Simulation summary

Crystal, Symmetry, Case, measured, Method, Calculated band gap [eV]
6H-carborundum, #186, started as P63mc, "band gap 3.0 eV (6H, indirect)", GFN1-xTB (tight binding), 2.27
MgZn₂SSe₂, #119, -, -, PBE, 1.80
wurtzite germanium carbide, #186, "+2% biaxial strain in the (0001) plane, other dimensions held", -, mBJ, 2.99
B₂AsSb, #115, -, -, GW (G0W0@PBE), 1.26
RuAl (ruthenium monoaluminide), #187, on the lattice of RuCu, "unstrained RuAl (Pm-3m): band gap 0 eV (metallic, no gap)", LDA, 0.00
rutile stannic oxide, -, -, band gap 3.6 eV (tetragonal), GW (G0W0@PBE), 2.41
rhombohedral lanthanum aluminum oxide, -, -, "band gap 5.6 eV (single crystal, optical measurement)", SCAN, 4.47
KTaO₃ (potassium tantalum oxide), #221, -, "band gap 3.5 eV (perovskite, approximate)", LDA, 2.10